Simulation summary

Within r2SCAN, ScNaGe2O6 (Pmc21) (no spin) is found to have an average volume per atom of 10 A^3/atom. Experiment gives ScNaGe2O6 (C2/c) a volume of 12.38 Å³/atom (293 K, diffraction).
Within r2SCAN+U, NaLaBiFeO$_{6}$ (P2$_{1}$, No. 4) is found to have an average volume per atom of 13 A^3/atom.
Li$_{5}$Ir$_{2}$Sn (Pn$\bar{3}$m, No. 224) was studied in r2SCAN, where its average volume per atom equals 14 A^3/atom.
Sc$_{2}$CF$_{2}$ (R$\bar{3}$m, No. 166) was studied in r2SCAN, where its average volume per atom equals 13 A^3/atom.
Ti$_{2}$Ni$_{2}$Sn (P4$_{2}$/mnm, No. 136) was studied in r2SCAN, where its average volume per atom equals 15 A^3/atom.
Within PBE, KCuMn$_{2}$S$_{3}$ (Fmmm, No. 69) is found to have an average volume per atom of 22 A^3/atom.
Ta11Re2Os3Se2 (P4mm) was studied in r2SCAN+rVV10, where its average volume per atom equals 17 A^3/atom.
GdRhZn (Pnma, No. 62) was studied in r2SCAN, where its average volume per atom equals 19 A^3/atom.
Within r2SCAN, YbIrSb (Pnma, No. 62) is found to have an average volume per atom of 21 A^3/atom.
Tl$_{2}$CrO$_{4}$ (P$\bar{3}$m1, No. 164) was studied in PBE, where its average volume per atom equals 20 A^3/atom. When Tl2CrO4 (Pnma) is measured, the volume is 17.92 Å³/atom (diffraction).
Within r2SCAN, NaMn$_{2}$AsS (I4mm, No. 107) is found to have an average volume per atom of 21 A^3/atom.
Sr$_{7}$Mn$_{7}$O$_{19}$ (P2/m, No. 10) was studied in r2SCAN+U, where its average volume per atom equals 12 A^3/atom.
Within r2SCAN+U, SrFeScO$_{4}$ (C2/m, No. 12) is found to have an average volume per atom of 12 A^3/atom.
LiNiCuGe (F$\bar{4}$3m, No. 216) was studied in r2SCAN, where its average volume per atom equals 12 A^3/atom.
Ti$_{6}$SnSb (Pm$\bar{3}$, No. 200) was studied in PBE, where its average volume per atom equals 18 A^3/atom.
Within r2SCAN, CrB-type LuGa is found to have an average volume per atom of 22 A^3/atom.
Within r2SCAN+rVV10, Cs$_{7}$Sn$_{2}$Cl$_{11}$ (Pmm2, No. 25) is found to have an average volume per atom of 32 A^3/atom.
Within r2SCAN+rVV10, NaSbS$_{2}$ (Cc, No. 9) is found to have an average volume per atom of 25 A^3/atom. In the lab, NaSbS2 (P-1) shows a volume of 23.95 Å³/atom (diffraction).
MnP$_{2}$O$_{5}$F$_{2}$ (C2, No. 5) was studied in r2SCAN+U, where its average volume per atom equals 14 A^3/atom.
Within r2SCAN+U, CaFeF6 (P-1) is found to have an average volume per atom of 14 A^3/atom.
Within r2SCAN, CaPtP (Pmc21) is found to have an average volume per atom of 20 A^3/atom.
Within r2SCAN+U, BaNiCo3O8 (R-3m) is found to have an average volume per atom of 14 A^3/atom.
K2CdSiS4 (C2) was studied in HSEsol, where its average volume per atom equals 27 A^3/atom.
Within r2SCAN, Ti$_{3}$C$_{2}$N (P$\bar{3}$m1, No. 164) is found to have an average volume per atom of 10 A^3/atom.
FeRh$_{8}$ (P$\bar{3}$m1, No. 164) was studied in r2SCAN, where its average volume per atom equals 14 A^3/atom.
NbGa$_{4}$ (P4/nmm, No. 129) was studied in PBE, where its average volume per atom equals 17 A^3/atom.
hexagonal PbPtO3 (No. 173) was studied in HSE06, where its average volume per atom equals 16 A^3/atom.
MgPdHg (P$\bar{3}$m1, No. 164) was studied in r2SCAN, where its average volume per atom equals 18 A^3/atom.
MnCl$_{3}$ (R$\bar{3}$c, No. 167) was studied in r2SCAN+U, where its average volume per atom equals 22 A^3/atom.
LiFeSi$_{2}$O$_{6}$ (P2$_{1}$/c, No. 14) was studied in r2SCAN+U, where its average volume per atom equals 10 A^3/atom. In the lab, LiFeSi2O6 (P21/c) shows a volume of 10.35 Å³/atom (200 K, diffraction).
Ac$_{4}$P$_{2}$H$_{2}$TeS (R3m, No. 160) was studied in optB86b-vdW, where its average volume per atom equals 26 A^3/atom.
Within r2SCAN, Li$_{3}$PtTl (R3m, No. 160) is found to have an average volume per atom of 16 A^3/atom.